DFT results

| crystal | space group | system | method | volume [Å³ per atom] | experimental value |
|---|---|---|---|---|---|
| Ta2MoSi2C5 | P3m1 | P3m1 atomic arrangement with 21% mixed pairs | r2SCAN meta-GGA | 12.4 | - |
| Cu2HgSiS2TeSe | P1 | biaxial ε_∥ = -3%, (001) plane | r2SCAN meta-GGA | 21.6 | - |
| Ag2CdGeSe2Te2 | P1 | - | DFT (PBEsol) | 28.7 | - |
| V4Mn5 | I4/mmm | - | PET-OMat-S (machine-learned potential) | 11.8 | - |
| α-niobium dioxide | I41/a | biaxial ε_∥ = +1%, (001) plane | HSE06 hybrid DFT | 11.8 | unstrained NbO2 (I41/a): volume 11.69 Å³/atom (diffraction) |
| Ti6CoPt | I4/mmm | - | r2SCAN meta-GGA | 15.6 | - |
| Ti3IrPdIn3 | P-6 | - | SevenNet-l3i5 (machine-learned potential) | 18.5 | - |
| Nb2MoAl | P42/mmc | - | r2SCAN meta-GGA | 16.8 | - |
| ZrTeSe4 | C2/m | biaxial ε_∥ = +3%, (100) plane | r2SCAN+rVV10 | 27.9 | - |
| C5H4N2Se2 | P21/m | under an applied pressure of 1.5 GPa | optPBE-vdW | 11.5 | - |
| Pt7Al | Fm-3m | - | HSE06 hybrid DFT | 14.9 | - |
| BaMg2Cu3 | P4/mmm | - | r2SCAN meta-GGA | 19.4 | - |
| Nd6Ni2In | Immm | - | DFT (PBE) | 28.1 | - |
| TeP2 | P-3m1 | under an applied pressure of 1 GPa | rev-vdW-DF2 | 20.8 | - |
| Pb2SnZr3O9 | P4/mmm | - | MACE-MPA-0 (machine-learned potential) | 14.8 | - |
| ScPd2Sb | Immm | - | HSE06 hybrid DFT | 17.6 | - |
| CaCu4In2Sn | R-3m | - | HSE06 hybrid DFT | 19.9 | - |
| TiCoCu | I4mm | under an applied pressure of 2.5 GPa | r2SCAN meta-GGA | 12.6 | - |
| NiCuAl2 | Imm2 | biaxial ε_∥ = +3%, (001) plane | DFT (PBEsol) | 13.1 | - |
| BeSe2 | Pnnm | - | optB86b-vdW | 17.8 | - |
| Sr2RuAgZn6 | C2/m | - | HSE12s | 23.0 | - |
| Cd4OS3 | Pmn21 | - | DFT (PBEsol) | 22.4 | - |
| wurtzite InSb | P63mc | +1.2% uniaxial strain along [0001] | r2SCAN meta-GGA | 35.5 | unstrained InSb (F-43m): volume 33.85 Å³/atom (diffraction) |
| VFe4AlSi2 | R3m | R3m order with 25% unlike pairs | r2SCAN meta-GGA | 10.7 | - |